Relaxed structures from a DFT study of Mn on Si's site in ZrSiO4 (I41/amd)

They can include metastable forms and reference structures, such as a clean host or a free molecule. Learned potentials proposed many of the starting structures, and made any amorphous part.

A periodic cell (MnO64Si15Zr16, charge +2, net moment 1 μB), relaxed in HSE06 with forces of up to 0.23 eV/Å left:
96
Lattice="6.6226 -6.6226 5.988 6.6226 6.6226 5.988 -6.6226 -6.6226 5.988" pbc="T T T"
O -1.209 -1.654 2.654
O 1.21 -1.657 2.653
Si 0.001 -1.649 3.741
Zr 3.418 1.652 3.739
O 3.319 -2.876 4.162
O 3.315 -0.436 4.162
O 0 -2.859 4.823
O 0.002 -0.4 4.787
Zr -0.003 -4.971 5.238
Si 3.314 -1.657 5.238
O 2.105 1.652 5.632
O -4.573 -4.971 5.688
O -2.114 -4.971 5.655
O 2.112 -4.971 5.654
O 4.574 -4.971 5.688
O 4.543 1.652 5.66
O 2.096 -1.656 6.315
O 4.537 -1.656 6.313
Si -3.325 -4.971 6.736
Si 3.323 -4.971 6.734
Zr 0.003 -1.672 6.736
Zr 6.625 -1.545 6.732
Si 3.31 1.652 6.73
Zr 6.625 4.849 6.732
O 0 -6.186 7.147
O 0 -3.756 7.147
O 6.618 -6.209 7.198
O 6.619 -3.732 7.199
O 6.623 0.457 7.158
O 6.623 2.847 7.158
O -3.316 -6.183 7.822
O 3.321 -6.18 7.822
O -3.317 -3.759 7.822
O 3.321 -3.761 7.822
O 3.312 0.439 7.808
O 3.312 2.864 7.808
Zr -3.305 -8.287 8.233
Zr 3.305 -8.292 8.232
Si 0.001 -4.971 8.21
Mn 6.619 -4.971 8.228
Zr 3.305 -1.65 8.231
Si 6.622 1.652 8.257
O 5.413 -1.665 8.642
O 7.833 -1.662 8.641
O -1.212 -8.282 8.655
O 1.214 -8.282 8.655
O -1.212 -1.66 8.655
O 1.214 -1.66 8.655
O -1.197 -4.97 9.306
O 1.198 -4.971 9.305
O 5.39 -4.971 9.279
O 7.858 -4.972 9.267
O 5.407 1.652 9.318
O 7.838 1.652 9.319
Si 0.001 -8.284 9.732
Zr 3.2 -4.971 9.733
Si 0.001 -1.657 9.732
Si 6.624 -1.67 9.729
Zr 3.323 1.652 9.726
Zr 9.922 1.652 9.728
O 3.307 -9.499 10.15
O 3.31 -7.058 10.149
O 3.31 -2.884 10.15
O 3.307 -0.443 10.149
O 9.942 -0.443 10.15
O 9.937 -2.883 10.15
O 0.001 -9.491 10.83
O 0.001 -7.051 10.8
O 0.001 -2.891 10.8
O 6.625 -2.92 10.775
O 0.001 -0.451 10.829
O 6.622 -0.461 10.812
Zr 0.003 -11.594 11.114
Si 3.31 -8.28 11.225
Zr 0.004 -4.971 11.227
Si 3.311 -1.661 11.225
Si 9.937 -1.661 11.226
Zr 6.626 -4.971 11.326
O 4.522 -4.971 11.625
O 2.082 -4.971 11.651
O 2.089 -8.278 12.301
O 4.529 -8.274 12.302
O 2.089 -1.663 12.301
O 4.529 -1.667 12.302
O 8.719 -1.663 12.303
O 11.16 -1.663 12.301
Si 3.313 -4.971 12.719
Zr 6.626 -1.647 12.724
O 6.622 -6.18 13.145
O 6.622 -3.762 13.144
O 3.311 -6.184 13.797
O 3.311 -3.758 13.797
Zr 3.318 -8.277 14.221
Si 6.624 -4.971 14.221
O 5.411 -4.97 15.294
O 7.836 -4.97 15.294

A periodic cell (MnO64Si15Zr16, charge +2, net moment 1 μB), relaxed in DD-RSH-CAM:
96
Lattice="6.6226 -6.6226 5.988 6.6226 6.6226 5.988 -6.6226 -6.6226 5.988" pbc="T T T"
O -1.199 -1.652 2.655
O 1.208 -1.645 2.652
Si 0.006 -1.645 3.737
Zr 3.475 1.652 3.756
O 3.317 -2.86 4.161
O 3.314 -0.434 4.164
O 0.001 -2.841 4.826
O 0.032 -0.39 4.77
Zr -0.004 -4.971 5.235
Si 3.316 -1.651 5.239
O 2.111 1.652 5.636
O -4.556 -4.971 5.676
O -2.119 -4.971 5.665
O 2.111 -4.971 5.655
O 4.546 -4.971 5.676
O 4.541 1.652 5.669
O 2.105 -1.651 6.315
O 4.53 -1.643 6.312
Si -3.33 -4.971 6.738
Si 3.315 -4.971 6.733
Zr 0.008 -1.677 6.741
Zr 6.627 -1.553 6.725
Si 3.307 1.652 6.733
Zr 6.627 4.856 6.724
O 0.007 -6.178 7.145
O 6.6 -6.219 7.129
O 0.007 -3.764 7.145
O 6.602 -3.722 7.13
O 6.626 0.46 7.163
O 6.626 2.843 7.163
O -3.331 -6.169 7.833
O 3.324 -6.173 7.818
O -3.332 -3.773 7.833
O 3.324 -3.768 7.818
O 3.312 0.446 7.811
O 3.312 2.857 7.81
Zr -3.303 -8.293 8.231
Zr 3.312 -8.288 8.232
Si 0.017 -4.971 8.207
Mn 6.494 -4.971 8.156
Zr 3.312 -1.653 8.232
Si 6.622 1.652 8.257
O 5.424 -1.668 8.644
O 7.831 -1.674 8.64
O -1.203 -8.267 8.653
O 1.209 -8.273 8.651
O -1.203 -1.675 8.653
O 1.209 -1.669 8.651
O -1.173 -4.971 9.305
O 1.202 -4.971 9.304
O 5.39 -4.971 9.345
O 7.828 -4.972 9.276
O 5.414 1.652 9.321
O 7.826 1.652 9.324
Si 0.004 -8.277 9.728
Zr 3.211 -4.971 9.736
Si 0.004 -1.665 9.728
Si 6.629 -1.674 9.726
Zr 3.323 1.652 9.73
Zr 9.917 1.652 9.737
O 3.311 -9.489 10.149
O 3.311 -0.453 10.149
O 9.939 -0.458 10.149
O 3.312 -7.063 10.152
O 3.312 -2.878 10.152
O 9.936 -2.885 10.152
O 0.003 -9.48 10.813
O 0.005 -7.055 10.801
O 0.005 -2.887 10.802
O 6.655 -2.929 10.758
O 0.003 -0.462 10.813
O 6.624 -0.478 10.814
Zr -0.001 -11.594 11.114
Si 3.315 -8.278 11.225
Zr 0.013 -4.971 11.237
Si 3.315 -1.664 11.225
Si 9.938 -1.667 11.227
Zr 6.597 -4.971 11.362
O 2.089 -4.971 11.656
O 4.51 -4.971 11.654
O 2.103 -8.273 12.302
O 4.527 -8.273 12.301
O 2.103 -1.668 12.302
O 4.527 -1.669 12.301
O 8.728 -1.668 12.303
O 11.152 -1.676 12.3
Si 3.304 -4.971 12.735
Zr 6.631 -1.642 12.729
O 6.618 -6.176 13.157
O 6.618 -3.766 13.157
O 3.302 -6.176 13.809
O 3.302 -3.765 13.809
Zr 3.32 -8.271 14.219
Si 6.62 -4.971 14.231
O 5.413 -4.97 15.299
O 7.828 -4.971 15.297
